Calculated properties

Compound; Symmetry; System; Functional; Result; measured
wurtzite BeTe; -; -; PET-OMAD-S (machine-learned potential); bulk modulus 59 GPa; BeTe (zinc blende (B3), F-43m): bulk modulus = 66.8 GPa (powder, 300 K)
Al3NP2; Imm2; -; GGA-PBEsol; "transverse speed of sound in a polycrystal 4.653 km/s; elastic Debye temperature 606.7 K"; -
Ta₃InC; Pm3̄m, #221; -; rev-vdW-DF2; energy of formation 0.0 eV per atom; -
AlBNP; P3m1, #156; -; rSCAN; hole mass (harmonic mean over directions) 0.374 m_e; -
antifluorite Mg2Ge; Fm-3m; at 3 GPa; GGA-PBE; volume 21 Å³ per atom; -
MgZnO₂; P3m1, #156; under biaxial strain of -1% in the (0001) plane; PBE+rVV10L+U; calculated band gap 2.2 eV; MgZnO2 (alloy, P63mc): band gap = 4.5 eV (film)
B₂NP; P4̄m2, #115; ε_[001] = -0.5%, uniaxial; GW (G0W0@PBEsol); calculated band gap 1.3 eV; -
Ta₂RuCu; P4mm, #99; -; r²SCAN; volume 15 Å³ per atom; -